Simulation summary

[PET-OMAD-S (machine-learned potential)] Ta3NbW2C3 [P3m1, trigonal], P3m1 order with 12% unlike pairs: shear modulus (Hill average) = 106.8 GPa, Young's modulus (Hill average) = 280.3 GPa, elastic constant C11 = 427.3 GPa, elastic constant C12 = 137.9 GPa, elastic constant C13 = 168.6 GPa, elastic constant C33 = 436.8 GPa
[PET-OMAD-S (machine-learned potential)] zinc sulfide (ZnS) [P63mc, hexagonal], +2.4% uniaxial strain along [11-20], other dimensions held: energy relative to the unstrained cell = 4.176 meV/atom, uniaxial stress, positive in tension = 2.876 GPa
[HSE06] CoRu7 [Fm-3m, cubic]: density of states within about 0.2 eV of the Fermi level = 0.675 states/eV per atom
[r2SCAN+rVV10] InGaS3 [Cmc21, orthorhombic]: mean electron mass = 0.24 m_e
[optPBE-vdW] FeNiAu2 [P4mm, tetragonal]: net moment = 0.88 μB/atom
[rev-vdW-DF2] CIN [Pmmn, orthorhombic]: energy of formation = 0.40 eV/atom; vs measured: CIN (R3m): formation enthalpy 166.2 kJ/mol (298 K)
[r²SCAN] Rb2LiInH6 [Fm-3m, cubic]: hole mass (harmonic mean over directions) = 0.534 m_e, shear modulus (Hill average) = 20.43 GPa, Young's modulus (Hill average) = 49.22 GPa, Poisson's ratio (Hill average) = 0.204, longitudinal speed of sound in a polycrystal = 3.995 km/s
[rev-vdW-DF2] WMoSe3Te [P-3m1, trigonal]: computed smallest direct gap = 1.120 eV
[vdW-DF2] ScBiS3 [R3c], +1% biaxial strain in the (0001) plane: hole mass (harmonic mean over directions) = 1.046 m_e
[HSE06] NbFe2Au8 [C2/m], on the lattice of NbFe2Pd8: computed band gap = 0.00 eV
[r²SCAN] CdZn3Se3Te [Imm2, orthorhombic]: volume = 25.6 Å³/atom
[HISS] CaRuPb2O6 [R3, rhombohedral], R3 order with 71% unlike pairs: largest spin moment on one atom = 1.864 μB
[SevenNet-l3i5 (machine-learned potential)] HfZr2Pd4As4 [Pm]: volume = 18.5 Å³/atom
[HSE06+D3] FeGaI6 [Cm], at 0.5 GPa: computed band gap = 1.98 eV
[PET-MAD-S 1.6 (machine-learned potential)] Ni2AgSn6 [C2/m, monoclinic], +0.75% biaxial strain in the (001) plane: energy relative to the unstrained cell = 0.523 meV/atom, mean in-plane stress, positive in tension = 0.517 GPa
[MACE-MPA-0 (machine-learned potential)] Fe2Al3 [P-3m1, trigonal] (remark: not the ground state): bulk modulus = 113 GPa
[MACE-MPA-0 (machine-learned potential)] Ti3Pt3Ge2Si [Imm2, orthorhombic], -0.8% biaxial strain in the (001) plane: energy relative to the unstrained cell = 1.413 meV/atom, mean in-plane stress, positive in tension = -1.603 GPa
[HSE06] Co2NiAl4 [R-3m, rhombohedral] (remark: without LO-TO splitting): top optical phonon = 391 cm-1
[HSE06] Li3Cu3P2S8 [P1, triclinic]: energy of formation = -0.73 eV/atom
[HSE06] RhAgCu6 [Pmm2, orthorhombic]: energy of formation = 0.07 eV/atom
[r²SCAN] WNi5PtCu5 [Cm], at 2.5 GPa: computed band gap = 0.00 eV
[LDA] W2MoCo3 [Pmm2, orthorhombic], at 1.5 GPa: density of states within about 0.2 eV of the Fermi level = 1.143 states/eV per atom
[rev-vdW-DF2] ZrMo2O8 [C2/m], -1.6% uniaxial strain along [001]: volume = 14.8 Å³/atom; vs measured: unstrained ZrMo2O8 (C2/c): volume 13.00 Å³/atom (diffraction)
[GGA-PBEsol] Zr2FeIr2CoGa2 [P-4m2, tetragonal]: density of states within about 0.2 eV of the Fermi level = 0.333 states/eV per atom, spin polarisation near the Fermi level = -6.12 %, shear modulus (Hill average) = 69.01 GPa, Young's modulus (Hill average) = 186.1 GPa, elastic constant C11 = 310.5 GPa, elastic constant C12 = 127.1 GPa
[EAM (force field)] NiAu8 [I4/mmm, tetragonal]: volume = 16.4 Å³/atom
[PET-OMat-S (machine-learned potential)] Gd4Fe3ReSi4 [I-42m, tetragonal]: energy of formation = -0.56 eV/atom
[r2SCAN+rVV10] TiSn2NbSe8 [P3m1], -3% biaxial strain in the (0001) plane, other dimensions held: density of states within about 0.4 eV of the Fermi level = 0.262 states/eV per atom, energy relative to the unstrained cell = 22.17 meV/atom, mean in-plane stress, positive in tension = -5.211 GPa
[optB88-vdW+U] Zn8SeTe7 [Pmm2, orthorhombic], +3.6% shear strain between [100] and [001]: median energy of the optical transitions = 4.362 eV, energy relative to the unstrained cell = 3.405 meV/atom, shear stress = 1.072 GPa
[HSE06] MgCdH4F8 [F222, orthorhombic]: energy of formation = -2.20 eV/atom
[MVS] phosphorus trioxide (P2O3) [Cmc21, orthorhombic]: computed band gap = 4.51 eV
[r²SCAN] IGZO (InGaZnO4) [R3m, rhombohedral], -1.5% biaxial strain in the (11-20) plane (remark: doubtful): hole mass (harmonic mean over directions) = 1.263 m_e
[GGA-PBEsol] ZrMnGe [I4/mmm, tetragonal], +1.5% uniaxial strain along [001]: mean transverse strain = -0.392 %